Calculated properties

cubic perovskite strontium stannate / PBE0@PBE / computed E_gap: 3.86 eV; vs measured: SrSnO3 (Pnma): optical gap = 4.1 eV (roughly, an indirect gap, at an unstated temperature)
cubic VNiSi in F-43m / DFT-PBE / D_calc: 5.554 g/cm³ / ⟨d_NN⟩: 2.374 Å / lattice parameter a: 5.481 Å / V-site bond length averaged over the 4 nearest neighbours: 2.374 Å
orthorhombic Ta2Nb3C2N3 in Amm2, (001) biaxial strain, ε = -1% / DFT-r2SCAN / lattice parameter a: 2.840 Å / b-axis lattice constant: 2.964 Å / lattice constant c: 26.01 Å / D_calc: 10.72 g/cm³ / ⟨d_NN⟩: 2.221 Å / shortest N nearest-neighbour distance: 2.192 Å
trigonal In6As5N in P31m, (0001) biaxial strain, ε = +1.2% / DFT-r2SCAN / ε_⊥ (normal to the (0001) plane): -0.632 %
hexagonal ordered Hg3P0.5As0.5 in P-6m2, at 1 GPa / PBE+D3(BJ) / density of electronic states g(E) within roughly 0.2 eV on either side of the Fermi level: 0.463 states/eV per atom
InAlAsSb in P3m1 / DFT (LDA) / atomic volume: 27.7 Å³ per atom
trigonal Ga2AlAs3 in P3m1 / PBEsol+D3(BJ) / atomic volume: 22.1 Å³ per atom
cubic BaPb3 in Pm-3m / DFT-r2SCAN / atomic volume: 33.3 Å³ per atom